Computed values

We ran DFT (PBEsol) on ZnAg (space group R-3m) and found that its mean atomic volume is 15 A^3/atom. In the lab, ZnAg (Pm-3m) shows a volume of 15.72 Å³/atom (diffraction).

When CaPdZnGe (space group R3m) is calculated with HSE06 hybrid DFT, the electronic density of states near the Fermi level (within about 0.2 eV) is 0.368 states/eV per atom and the avg. Fermi velocity v_F is 6.814 10⁵ m/s.